{"formula": "Br", "sg": "I-43m", "xc": "LDA", "mean atomic volume [Å³/atom]": 43.9, "measured": "Br (Cmce): volume = 32.99 Å³/atom (170 K, diffraction)"}
{"formula": "LiNbO3-type zinc metagermanate", "sg": "R3c, no. 161", "xc": "PET-OMat-S (machine-learned potential)", "mean atomic volume [Å³/atom]": 9.9}
{"formula": "Au3Ga3S3Te2Se", "sg": "Cm", "xc": "r2SCAN", "mean atomic volume [Å³/atom]": 24.9}
{"formula": "Ni3Ti-type TiPt3", "xc": "r2SCAN", "mean atomic volume [Å³/atom]": 15.1, "measured": "TiPt3 (P-3m1): volume = 14.61 Å³/atom (diffraction)"}
{"formula": "AuCoS2", "sg": "P63/mmc", "xc": "LDA", "mean atomic volume [Å³/atom]": 15.9}
{"formula": "rocksalt vanadium nitride", "sg": "Fm-3m, no. 225", "xc": "r2SCAN", "mean atomic volume [Å³/atom]": 8.7, "measured": "volume = 8.77 Å³/atom (diffraction)"}
{"formula": "Ga2Al5P7", "sg": "R3m", "xc": "PBEsol", "mean atomic volume [Å³/atom]": 20.4}
{"formula": "Au2Al", "sg": "C2/c, no. 15", "xc": "r2SCAN", "mean atomic volume [Å³/atom]": 16.8}
{"formula": "Fe2CoNi", "sg": "P4/mmm", "xc": "SevenNet-0 (machine-learned potential)", "mean atomic volume [Å³/atom]": 11.4}
{"formula": "La2OsIrSi4", "sg": "Amm2, no. 38", "xc": "r2SCAN", "mean atomic volume [Å³/atom]": 19.1}
{"formula": "BaYCo2O5", "sg": "P4/mmm, no. 123", "case": "spin polarization neglected", "xc": "r2SCAN", "mean atomic volume [Å³/atom]": 11.8, "measured": "BaYCo2O5 (P4/mmm): volume = 12.61 Å³/atom (diffraction)"}
{"formula": "stannite Cu2HgSiTe4", "sg": "I-42m, no. 121", "case": "+1% strain applied along the [100] axis", "xc": "r2SCAN", "mean atomic volume [Å³/atom]": 28.1}
{"formula": "Sc5NiAg4", "sg": "P4/mmm", "xc": "HSE06", "mean atomic volume [Å³/atom]": 19.3}
{"formula": "Mg2Au3Ag4", "sg": "C2/m", "case": "at 20 GPa", "xc": "SevenNet-0 (machine-learned potential)", "mean atomic volume [Å³/atom]": 15.7}
{"formula": "h-TiAl2", "case": "under an applied pressure of 4.5 GPa", "xc": "HSE06", "mean atomic volume [Å³/atom]": 15.1, "measured": "TiAl2 (Cmmm) at ambient pressure: volume = 16.09 Å³/atom (diffraction)"}
{"formula": "rock-salt SnSe", "sg": "Fm-3m", "xc": "LDA", "mean atomic volume [Å³/atom]": 26.4, "measured": "volume = 27.27 Å³/atom (diffraction)"}
{"formula": "Cd5ZnS3Se3", "sg": "P3m1, no. 156", "case": "-2.25% equibiaxial strain in (10-10)", "xc": "MACE-MPA-0 (machine-learned potential)", "mean atomic volume [Å³/atom]": 26.6}
{"formula": "TbMn4Au", "sg": "F-43m, no. 216", "xc": "PBEsol", "remark": "not the ground state", "mean atomic volume [Å³/atom]": 14.1}
{"formula": "RbScI4O12", "sg": "C2, no. 5", "xc": "MACE-MPA-0 (machine-learned potential)", "mean atomic volume [Å³/atom]": 19.2}
{"formula": "Ga3AlPAs3", "sg": "P3m1, no. 156", "xc": "BLYP", "mean atomic volume [Å³/atom]": 24.5}
{"formula": "dimolybdenum nitride", "sg": "P-31m, no. 162", "xc": "PBEsol", "mean atomic volume [Å³/atom]": 12.0, "measured": "Mo2N (I41/amd): volume = 11.76 Å³/atom (diffraction)"}
{"formula": "Pb2ScBiO6", "sg": "R-3, no. 148", "case": "+0.75% strain applied along the [0001] axis", "xc": "PBEsol", "mean atomic volume [Å³/atom]": 14.1}
{"formula": "PbGe3Te4", "sg": "Pm, no. 6", "xc": "HSE06", "mean atomic volume [Å³/atom]": 29.6}
{"formula": "A15 Nb3Ge", "sg": "Pm-3n", "xc": "SG4", "mean atomic volume [Å³/atom]": 16.6, "measured": "volume = 17.25 Å³/atom (diffraction)"}
{"formula": "Ta3WAl12", "sg": "Immm, no. 71", "xc": "r2SCAN", "mean atomic volume [Å³/atom]": 15.4}
{"formula": "Lu4SeS3", "sg": "Cmmm, no. 65", "xc": "PBEsol", "mean atomic volume [Å³/atom]": 19.4}
{"formula": "FeCo5Zn2", "sg": "I4/mmm, no. 139", "xc": "r2SCAN", "mean atomic volume [Å³/atom]": 11.5}
{"formula": "Ba2MoWO8", "sg": "I-4", "xc": "PBEsol", "mean atomic volume [Å³/atom]": 16.4}
{"formula": "BaZnIn", "sg": "C2/m, no. 12", "xc": "r2SCAN", "mean atomic volume [Å³/atom]": 29.4}
{"formula": "TiMoS2Te2", "sg": "P-6m2, no. 187", "xc": "LDA", "mean atomic volume [Å³/atom]": 20.2}
{"formula": "Ag7Cu", "sg": "I4/mmm, no. 139", "xc": "SevenNet-l3i5 (machine-learned potential)", "mean atomic volume [Å³/atom]": 17.3}
{"formula": "ZrNb2Pt", "sg": "Ama2, no. 40", "case": "under an applied pressure of 3 GPa", "xc": "r2SCAN", "mean atomic volume [Å³/atom]": 17.9}